Simulation summary

[PBE0] epsilon-GaTe: computed direct gap E_g,dir = 1.832 eV [expt.: GaTe (P63/mmc): smallest direct gap 1.45 eV (film, optical transmission)]
[DFT-PBE] TbTe (I4/mmm) (remark: not the ground state): computed bandgap = 0.00 eV
[SevenNet-l3i5 (machine-learned potential)] TiHfPb2O6 (Fm-3m, no. 225) (remark: without LO-TO splitting): highest optical phonon frequency at Γ = 802 cm-1
[DFT-PBEsol] Ti3HfSi4 (Pmmm, no. 47), pressure: 7.5 GPa: computed bandgap = 0.00 eV
[DFT (LDA)] cubic TiPbO3 (Pm-3m, no. 221): computed direct gap E_g,dir = 1.467 eV
[GW (G0W0 from LDA)] SnSiO4 (Cmmm): computed direct gap E_g,dir = 4.301 eV
[DFT-r2SCAN] ReO3-type WO3: incompressibility = 255 GPa [expt.: WO3 (P21/c): bulk modulus 27 GPa]
[DFT-PBEsol] SrBa2P2O8 (R-3m, no. 166): directional harmonic mean hole mass ⟨1/m_h*⟩⁻¹ = 2.119 m_0
[DFT-r2SCAN] GeSc2Se2Te2 (I-4m2): computed direct gap E_g,dir = 0.605 eV
[r2SCAN+D3(BJ)-ATM] TaVS5 (Pmm2): D(E) averaged from about 0.2 eV below to about 0.2 eV above E_F = 0.220 states/eV per atom
[GFN1-xTB (tight binding)] Ga3PAs2 (P63mc): energy measured from that of the P3m1 ordering with an unlike-pair fraction of 33% = 0.557 meV per atom
[PBE+D3(BJ)] In4TeSe2S (P3m1) (remark: doubtful: the gap is so narrow that the bands may be inverted): electron effective mass = 0.05 m_0
[TPSS] TaNbCN (P3m1) (remark: doubtful: it includes the strain energy of another functional's geometry): E_f = -0.64 eV atom⁻¹
[DFT-HSE06] GeSn3O4, two-dimensional structure: computed direct gap E_g,dir = 3.603 eV
[DFT-PBEsol] GeSi2N4 (Pm, no. 6): volume = 11.2 Å^3/atom
[LAK] In5RhSm (P4/mmm, no. 123): magnetic moment = 0.82 μB/atom
[DFT (LDA)] YS (Fm-3m, no. 225), cell parameters taken from ScS: D(E) averaged from about 0.2 eV below to about 0.2 eV above E_F = 0.356 states/eV per atom, ⟨v_F⟩ = 10.70 10⁵ m/s
[EAM (force field)] NiCo2Fe3 (P4/mmm, no. 123), under biaxial strain of -0.5% in the (100) plane: volume = 11.4 Å^3/atom
[DFT-r2SCAN] Ga2PSb (P-4m2, no. 115): computed bandgap = 0.47 eV
[PET-OMAD-S (machine-learned potential)] rock-salt PbS: incompressibility = 53 GPa [expt.: bulk modulus 52.88 GPa (galena, 298 K)]
[DFT-r2SCAN] perovskite KZnF3 (Pm-3m): volumetric mass density = 4.047 g/cm³, average nearest-neighbour interatomic distance = 2.191 angstrom, lattice parameter along the a axis = 4.046 angstrom, average nearest-neighbor distance at the 6-coordinate Zn site = 2.023 angstrom [expt.: density 4.02 g/cm³ (perovskite), a = 4.06 Å (E2_1 (perovskite type))]
[DFT-PBEsol] HfSiO4 (F-43m, no. 216): E_f = -3.12 eV atom⁻¹ [expt.: HfSiO4 (I41/amd): formation enthalpy -2050 kJ/mol (powder, 298 K, drop solution calorimetry)]
[MACE-MPA-0+D3(BJ) (machine-learned potential)] HfZr3S8 (Amm2): lowest zone-center optical phonon frequency (negative if imaginary) = 50.24 cm-1
[rev-vdW-DF2] AlBP2 (C2/m, no. 12), pressure: 8 GPa: D(E) averaged from about 0.2 eV below to about 0.2 eV above E_F = 0.229 states/eV per atom
[DFT (LDA)] CdZnO2 (P-4m2): volume = 13.5 Å^3/atom
[LAK] Hf2FeKO6 (Amm2, no. 38) (remark: not the ground state): magnetic moment = 0.50 μB/atom
[DFT-r2SCAN] HfWTe8 (P422), -2.25% biaxial strain in the (001) plane: D(E) averaged from about 0.2 eV below to about 0.2 eV above E_F = 0.271 states/eV per atom
[SevenNet-l3i5 (machine-learned potential)] NiAl (P4/mmm, no. 123), cell parameters taken from AlCu (remark: doubtful: it relaxed to a cell whose proportions differ from the given one's by over 8%): elastic stiffness constant C44 = 33.46 GPa, Voigt-Reuss-Hill Poisson ratio ν_VRH = 0.338, v_L (polycrystal) = 5.387 km/s, transverse elastic wave velocity in the polycrystal = 2.668 km/s, θ_D from the mean sound velocity = 375.0 K [expt.: unstrained NiAl (Pm-3m): Poisson's ratio 0.313 (298 K)]
[DFT-PBE] Al2Cd4AgIr (R3m, no. 160), pressure: 15 GPa: volume = 16.4 Å^3/atom
[DFT-PBEsol] RuTiP (P-62m, no. 189): D(E) averaged from about 0.2 eV below to about 0.2 eV above E_F = 0.746 states/eV per atom
[SevenNet-0 (machine-learned potential)] ZrSnO4 (Pmn21): volume = 13.0 Å^3/atom
[DFT-PBEsol] In4CdMgO8 (F-43m, no. 216): incompressibility = 141 GPa